[r2SCAN meta-GGA] Cs₂PtC₂H₂ [C2/m]: crystal density = 5.27 g/cm3, E_coh = 4.05 eV per atom
[r2SCAN meta-GGA] SnCaSr [Pnma] (remark: no self-trapped carrier was found): hole self-trapping energy = 0.00 eV
[DFT (r2SCAN)] V₃CaO₅ [Cmcm], start: r²SCAN: r2SCAN mean-field band gap underlying one-shot GW = 0.16 eV
[the study of a defect in HSE06 (in r2SCAN's lattice)] InAgS₂ [Pna2₁], In-site Co (Co_In): E_A − E_VBM of the defect (HSE06) = 0.20 eV, min(E_T − E_V, E_C − E_T) for the deepest defect level in HSE06 = 0.20 eV
[r2SCAN+rVV10] HoNaTe₂ [R3̄m]: B_0 = 35 GPa
[r2SCAN meta-GGA] Dy2InSi2 [Pbam]: E_f = -0.75 eV per atom
[r2SCAN+rVV10] AuAsTe [C2/m]: volume per atom = 24.0 Å³ per atom
[r2SCAN meta-GGA] FeMn₃Ge₂ [Ibam]: max. atomic moment = 3.72 Bohr magnetons, net magnetization = 0.00 T, abs((N_↑ − N_↓)/(N_↑ + N_↓)) at E_F = 0.00 %, energy gain of the FM state over the most stable alternative spin configuration = -18 meV per magnetic atom
[r2SCAN+U, scaled to measurement] SnZnLa₂O₆ [P2₁/c]: r²SCAN+U emission energy E_em of Mn²⁺ = 1.79 eV
[the study of a defect (r2SCAN, along one configuration coordinate)] Ti₃Zn₂O₈ [P4₃32], O-site N (N_O): full width at half maximum of the defect emission at 300 K = 0.70 eV, Huang–Rhys parameter S of the defect center = 18.1
[HSE06 hybrid DFT] CaZn2(PO4)2 [P-1]: E_f = -2.41 eV per atom
[DFT (PBEsol)] ordered In₀.₅Ga₀.₅Te [I4/mcm]: E_f = -0.27 eV per atom
[HSE06 hybrid DFT] InGeTe₃ [P3̄1m]: calculated electronic band gap = 1.05 eV
[HSE06 hybrid DFT] Tl2ZrTe3 [P21/m]: calculated smallest direct gap = 0.39 eV, calculated band gap including spin-orbit coupling = 0.18 eV
[r2SCAN+rVV10] YLiF₄ [I4₁/a]: B_0 = 91 GPa [experiment: bulk modulus 81 GPa (Voigt average of ultrasonic elastic constants)]
[r2SCAN meta-GGA] Sc3AgN [Pm-3m], (100) surface: E_surf = 1.31 J m⁻²